Calculated properties

revPBE predicts that HoRh2 [Fd-3m] has a lattice constant a of 7.562 Å. Experiment gives HoRh2 (Fd-3m) a = 7.426 Å (C15 Cu2Mg type).

optB88-vdW gives brunogeierite (iron(II) orthogermanate) a lattice constant a of 8.425 Å. Measurements on it find a = 8.411 Å (spinel, normal spinel).

PBE0 predicts that L21 Pd2HfAl has a lattice constant a of 6.394 Å. Experiment gives it a = 6.373 Å (polycrystal, powder X-ray diffraction).

r²SCAN+D3 gives cubic S4 Ta1 Tl3 [I-43m] a lattice constant a of 7.672 Å. In the lab, S4 Ta1 Tl3 (I-43m) shows a = 7.67 Å (diffraction).

BLYP gives orthorhombic corrosive sublimate [Pnma] (remark: it relaxed far from the starting structure) a lattice constant a of 24.055 Å, a lattice constant b of 7.266 Å and a lattice constant c of 4.386 Å. Measurements on it find a = 12.776, b = 5.986, c = 4.333 Å (on the paper's own axes).

revTPSS gives SrHI3O9 [P21/c] a lattice constant a of 7.073 Å, a lattice constant b of 16.221 Å, a lattice constant c of 7.390 Å and a cell angle β of 93.25 degrees.

BEEF-vdW gives LiCaAlF6 [P-31c] a lattice constant a of 5.114 Å and a lattice constant c of 9.781 Å. In experiments on it, a = 5.008, c = 9.643 Å.

r²SCAN+rVV10 gives cubic rubidium hexaiodotellurate(IV) a lattice constant a of 11.579 Å.

r²SCANh predicts that corundum-type Co4Nb2O9 has a lattice constant a of 5.152 Å and a lattice constant c of 14.055 Å. As measured, it has a = 5.168, c = 14.127 Å (corundum-type trigonal, 300 K, X-ray powder diffraction).

DFT-r2SCAN predicts that PdPb2 [I4/mcm] has a lattice constant a of 6.935 Å and a lattice constant c of 5.903 Å. Experimentally, it has a = 6.849, c = 5.833 Å (CuAl2 type, X-ray diffraction).

optB86b-vdW predicts that rhombohedral cobalt titanium trioxide [R-3] has a lattice constant a of 5.025 Å and a lattice constant c of 13.883 Å. Measurements on it find a = 5.066, c = 13.918 Å (ilmenite type, 298 K, X-ray diffraction).

r²SCAN+D4 predicts that MnP-type palladium monogermanide has a lattice constant a of 5.748 Å, a lattice constant b of 3.558 Å and a lattice constant c of 6.252 Å. As measured, it has a = 5.782, b = 3.481, c = 6.259 Å (diffraction, on the paper's own axes).

DFT-r2SCAN predicts that rock salt lead monosulfide has a lattice constant a of 5.980 Å. In experiments on it, a = 5.94 Å (300 K).

B3LYP predicts that monoclinic B12 H10 O24 Zn1 [P21/c] has a lattice constant a of 11.764 Å, a lattice constant b of 8.663 Å, a lattice constant c of 8.787 Å and a cell angle β of 102.10 degrees.

PBE+D3 predicts that monoclinic Ba1 Ga2 Ge2 O8 [P21/c] has a lattice constant a of 8.847 Å, a lattice constant b of 10.006 Å, a lattice constant c of 9.362 Å and a cell angle β of 90.34 degrees.

LAK gives diopside (calcium magnesium disilicate) [C2/c] a lattice constant a of 9.770 Å, a lattice constant b of 8.917 Å, a lattice constant c of 5.263 Å and a cell angle β of 105.84 degrees. As measured, it has a = 9.752, b = 8.926, c = 5.248 Å (powder XRD, on the paper's own axes).

vdW-DF2 predicts that Cr2AlC MAX phase [P63/mmc] has a lattice constant a of 2.902 Å and a lattice constant c of 12.853 Å. In experiments on Cr2AlC (P63/mmc), a = 2.859, c = 12.814 Å (hexagonal 211 MAX phase, ceramic, low-incidence XRD).

AM05 predicts that titanite-type CaSi2O5 [C2/c] has a lattice constant a of 6.382 Å, a lattice constant b of 8.398 Å, a lattice constant c of 6.593 Å and a cell angle β of 113.61 degrees. When it is measured, a = 6.342 Å (single crystal, single-crystal X-ray diffraction at room pressure, on the paper's own axes).

DFT-HSE06 gives LaNi12B6 [Cmc21] a lattice constant a of 9.498 Å, a lattice constant b of 7.356 Å and a lattice constant c of 11.022 Å. Experimentally, it has a = 9.598, b = 7.414, c = 11.075 Å (diffraction, on the paper's own axes).

vdW-DF2 predicts that chalcopyrite CdSnP2 [I-42d] has a lattice constant a of 6.146 Å and a lattice constant c of 12.024 Å. As measured, it has a = 5.9, c = 11.518 Å (chalcopyrite, 298 K).

DFT-r2SCAN gives hexagonal graphite (carbon) a lattice constant a of 2.456 Å and a lattice constant c of 7.058 Å. In experiments on it, a = 2.464, c = 6.736 Å (graphite 2H).

RPBE predicts that tetragonal Eu1 Ge3 Ir1 [I4mm] has a lattice constant a of 4.495 Å and a lattice constant c of 10.217 Å. Experimentally, it has a = 4.43, c = 10.041 Å (tetragonal BaNiSn3-type, powder XRD).

RPBE gives alpha-germanium(II) selenide [Pnma] (remark: it relaxed far from the starting structure) a lattice constant a of 15.510 Å, a lattice constant b of 3.847 Å and a lattice constant c of 4.934 Å. When GeSe (Pnma) is measured, a = 10.828, b = 3.834, c = 4.382 Å (orthorhombic Pnma, 300 K, Pnma setting, powder XRD, on the paper's own axes).

revTPSS predicts that cubic erbium aluminium garnet [Ia-3d] has a lattice constant a of 11.972 Å. As measured, it has a = 11.98 Å (garnet).